Cs2SrSnI6 (P63/mmc) by r2SCAN -> theoretical band gap E_g 2.75 eV
Be2Al3BO8 (P21/m) by HSE06 -> theoretical band gap E_g 8.60 eV
Dy2Mn3Si (R-3m) by r2SCAN (remark: 4f levels left out) -> theoretical band gap E_g 0.00 eV
Rb5ZnGeBr3 (#189) by r2SCAN -> theoretical band gap E_g 0.25 eV
Si3O6Br (C2/m), start: HSE06 by GW (G0W0@HSE06) -> theoretical band gap E_g 5.78 eV
Fe3VS4 (#9) by HSE06 -> theoretical band gap E_g 1.67 eV
ZnMn4O5 (#82) by HSE06 -> theoretical band gap E_g 1.80 eV
Y2Ni2O5 (#33) by r²SCAN+U -> theoretical band gap E_g 2.89 eV
Ag12CuAu3Te6S2 (#155) by HSE06 -> theoretical band gap E_g 0.76 eV
anticotunnite lithia by HSE06 -> theoretical band gap E_g 7.49 eV [measured: Li2O (Fm-3m): band gap 8.0 eV]
SnAs2O5 (C2/c) by r²SCAN+rVV10 -> theoretical band gap E_g 3.03 eV
Hf2Ag3B3 (C2/c) by r2SCAN -> theoretical band gap E_g 0.00 eV
YCrRu (#74) by r2SCAN -> theoretical band gap E_g 0.00 eV
tetrairon nitride (Fe4N) (#194) by r2SCAN -> theoretical band gap E_g 0.00 eV
SrCo2GeO6 (#63), spin polarization neglected by r²SCAN+U -> theoretical band gap E_g 3.39 eV
NiIn2SnO6 (#14) by r²SCAN+U -> theoretical band gap E_g 1.40 eV
MnAl3PS4 (#156) by HSE06 -> theoretical band gap E_g 0.08 eV
SrBeO2 (P3121) by HSE06 -> theoretical band gap E_g 6.29 eV
NaGaSe2 (#140) by DD-r²SCANH with spin-orbit coupling -> theoretical band gap E_g 3.03 eV
YMnO4 (#141) by HSE06 -> theoretical band gap E_g 3.11 eV
RhSCl (#166) by HSE06 -> theoretical band gap E_g 1.86 eV
Cu4PdAl5O10 (C2/m) by r2SCAN -> theoretical band gap E_g 0.00 eV
MgTiS2Cl2 (#164) by HSE06 -> theoretical band gap E_g 1.08 eV
Sc3RhC4 (#71) by r2SCAN -> theoretical band gap E_g 0.00 eV